We ran r2SCAN+D3(BJ) on monoclinic C2N4O4S3 [C2/c] and found that its mean atomic volume is 14.9 Å^3/atom. When it is measured, the volume is 15.61 Å³/atom (293 K, diffraction).
We ran r2SCAN on orthorhombic Ca2CO4 [Pnma] and found that its ΔHf is -2.53 eV/atom.
We ran r2SCAN on monoclinic NbTiSn2Se8 [C2/m] and found that its calculated bandgap is 0.00 eV.
We ran PET-OMat-S+D3(BJ) (machine-learned potential) on In2GaTeSe2 [Cm] (-3% uniaxial strain along [100]) and found that its mean atomic volume is 29.2 Å^3/atom.
When tetragonal Sc5Pt4Si [P4/mmm] is calculated with PET-OMat-S (machine-learned potential), the wavenumber of the lowest-lying optical phonon at the Brillouin zone centre (negative if imaginary) is 36.47 1/cm.
When trigonal Co9InSn2 [P-3m1] is calculated with MACE-MPA-0 (machine-learned potential) (remark: without LO-TO splitting), the top zone-centre optical mode is 219 1/cm.
We ran HSE12s on tetragonal dicobalt boride [I4/mcm] (remark: doubtful: it relaxed to a cell whose proportions differ from the given one's by over 8%) and found that its mean atomic volume is 9.6 Å^3/atom. In experiments on it, the volume is 8.85 Å³/atom (diffraction).
When rhombohedral ordered HgS0.5Te0.5 [R3m] is calculated with PET-OMAD-S (machine-learned potential) (remark: without LO-TO splitting), the top zone-centre optical mode is 238 1/cm.
We ran mBJ on monoclinic ordered Sr0.5Ca0.5LaAgSe3 [Pm] and found that its calculated minimum vertical band gap is 1.891 eV.
When tetragonal NaHgPS4 [I-4] is calculated with HSE06, the ΔHf is -0.53 eV/atom.
We ran Hartree-Fock on orthorhombic ordered CuGa0.5Al0.5Se2 [Aem2] (remark: doubtful: it includes the strain energy of another functional's geometry) and found that its ΔE vs. I-42m order is 31.65 meV per atom.
When rhombohedral ordered Sr0.5Ca0.5SO4 [R-3] ([0001] axis strained uniaxially by -0.8%) is calculated with HSE06, the calculated minimum vertical band gap is 8.095 eV, the harmonic average of the effective mass of holes over crystal directions is 2.940 m0, the ΔE vs. the undeformed cell is 0.187 meV per atom and the tension-positive uniaxial stress is -0.333 GPa.
When TiPtS2Se2 [P-3m1] is calculated with r2SCAN+rVV10, the mean atomic volume is 20.8 Å^3/atom.
When CdIn2Se4 [P-42m] is calculated with PBEsol, the mass per unit volume is 5.520 g/cm³, the average distance from each atom to its closest neighbor is 2.613 angstrom, the a is 5.782 angstrom, the c-axis length is 5.920 angstrom and the average nearest-neighbor distance at the 4-coordinate Cd site is 2.640 angstrom. Experiment gives it a density of 5.54 g/cm³ (tetragonal pseudocubic) and a = 5.817 Å (pseudocubic).
When tetragonal CrHfPt6 [P4/mmm] is calculated with rMS-RPBEl, the mean atomic volume is 15.2 Å^3/atom.
When CoPt2Pd [P4/mmm] is calculated with EAM (force field) (remark: without LO-TO splitting), the top zone-centre optical mode is 242 1/cm.
We ran PBEsol on monoclinic La5Sn2O12 [C2/m] and found that its mean atomic volume is 15.6 Å^3/atom.
When triclinic C22H24S2 [P-1] (at a pressure of 1.5 GPa) is calculated with r2SCAN+D4, the mean atomic volume is 8.3 Å^3/atom. In the lab, C22H24S2 (P-1) at ambient pressure shows a volume of 9.79 Å³/atom (300 K, diffraction).
We ran SevenNet-l3i5 (machine-learned potential) on tetragonal MgTi2Pt9 [P4/mmm] and found that its mean atomic volume is 15.5 Å^3/atom.
When orthorhombic Fe4Pt3Mn [Pmmm] is calculated with HSE06 (remark: doubtful: the cell isn't fully relaxed), the ΔHf is -0.44 eV/atom.
When tetragonal LaAgO [P4/nmm] is calculated with HSEsol, the calculated bandgap is 0.00 eV.
When cubic TiTaMoIr [F-43m] is calculated with HSE06, the calculated bandgap is 0.00 eV.
When AgCd2GaS4 [Pmn21] (-3% biaxial strain in the (001) plane) is calculated with PBEsol+D3(BJ), the me* is 0.13 m0.
We ran vdW-DF-cx on rhombohedral BaLa2Ir [R-3m] (biaxially strained by +1% in the (0001) plane) (remark: doubtful) and found that its mean Fermi speed is 2.990 10⁵ m/s.
We ran LDA on tetragonal diniobium nitride [I41/amd] (lattice fixed to that of Mo2N) and found that its average DOS within approximately ±0.2 eV of the Fermi level is 0.458 states/eV per atom.
We ran r2SCAN-L on rhombohedral Ca4HgSe5 [R-3m] (remark: doubtful: it includes the strain energy of another functional's geometry) and found that its ΔHf is -1.76 eV/atom.
We ran r2SCAN on monoclinic Ba3TaO6 [C2/m] and found that its a is 10.64 angstrom, its b-axis lattice constant is 6.164 angstrom, its c-axis length is 6.355 angstrom, its mass per unit volume is 6.549 g/cm³, its average distance from each atom to its closest neighbor is 2.190 angstrom and its lattice parameter β (conventional cell) is 123.1 degrees.
We ran PBEsol on tetragonal dizirconium silicide [P4/nmm] and found that its mean atomic volume is 19.0 Å^3/atom. Experimentally, Zr2Si (I4/mcm) has a volume of 19.39 Å³/atom (diffraction).
When orthorhombic W2MoGe2Si4 [Fmm2] (applied [001]–[100] shear of +1.5%) is calculated with PBEsol, the average DOS within approximately ±0.2 eV of the Fermi level is 0.119 states/eV per atom, the ΔE vs. the undeformed cell is 1.363 meV per atom and the shear stress τ is 2.087 GPa.
We ran r2SCAN+rVV10 on trigonal HfMoCN [P3m1] and found that its average DOS within approximately ±0.2 eV of the Fermi level is 0.357 states/eV per atom.
When tetragonal Mo2FeGaN [P4/mmm] is calculated with PBEsol+SOC, the average DOS within approximately ±0.2 eV of the Fermi level is 0.565 states/eV per atom, the largest local magnetic moment (spin contribution) is 1.524 μ_B and the maximum absolute local orbital moment is 0.076 μ_B.
We ran r2SCAN+rVV10 on SnSTe [P2/m] and found that its B0 is 30 GPa.